Computed values

Within GGA-PBEsol, rhombohedral InScZnO4 (space group R3m, rhombohedral) (ε_biax = -0.8% in the (11-20) plane) is found to have a cell volume per atom of 13 Å³ per atom. Within GGA-PBE, hexagonal VMoN2 (space group P-6m2, hexagonal) is found to have a cell volume per atom of 9 Å³ per atom. Experiment gives TaCo3 (R-3m) a volume of 12.21 Å³/atom (diffraction). Within PET-OMAD-S (machine-learned potential), TaCo3 (space group R-3m) is found to have a cell volume per atom of 12 Å³ per atom. In the lab, unstrained CsSnI3 (Pnma) shows a volume of 43.59 Å³/atom (300 K, diffraction). alpha-CsSnI3 (space group Pm-3m) (+2.4% uniaxial strain along [111]) was studied in MACE-MPA-0 (machine-learned potential), where its cell volume per atom equals 50 Å³ per atom.